{"formula": "ZrMoN2", "sg": "C2/m", "case": "-1.6% biaxial strain in the (001) plane", "xc": "PET-MAD-S 1.6 (machine-learned potential)", "volume [Å^3/atom]": 11.1}
{"formula": "Ga", "sg": "I-43d", "observed": "Ga (Cmcm): volume = 18.68 Å³/atom (257 K, diffraction)", "xc": "PBEsol", "volume [Å^3/atom]": 17.5}
{"formula": "CdGeSb2Te5", "sg": "No. 156", "case": "(0001) plane strained biaxially by -1%", "xc": "rev-vdW-DF2", "volume [Å^3/atom]": 30.0}
{"formula": "HfO7SnSr3", "sg": "No. 107", "xc": "MACE-MPA-0 (machine-learned potential)", "volume [Å^3/atom]": 14.8}
{"formula": "AsIW", "sg": "No. 187", "case": "at 2 GPa", "xc": "LDA", "volume [Å^3/atom]": 20.3}
{"formula": "GeSSeZn", "sg": "No. 187", "xc": "LDA", "volume [Å^3/atom]": 24.5}
{"formula": "Hf4AuCuAl6", "sg": "C2/m", "xc": "PBEsol", "volume [Å^3/atom]": 16.6}
{"formula": "AlCuLa2", "sg": "No. 123", "xc": "MACE-MPA-0 (machine-learned potential)", "volume [Å^3/atom]": 25.7}
{"formula": "Cd3Mn", "sg": "No. 123", "xc": "MACE-MPA-0 (machine-learned potential)", "remark": "doubtful: it relaxed to a cell whose proportions differ from the given one's by over 8%", "volume [Å^3/atom]": 20.0}
{"formula": "Al2Co2CuRh", "sg": "No. 115", "xc": "PBEsol", "volume [Å^3/atom]": 14.9}
{"formula": "Cu2InO4Sc", "sg": "No. 12", "case": "(010) plane strained biaxially by +2%", "xc": "r2SCAN", "volume [Å^3/atom]": 13.6}
{"formula": "Al4IrPt3", "sg": "No. 146", "case": "-1% axial strain in the [0001] direction", "xc": "PBE", "volume [Å^3/atom]": 14.7}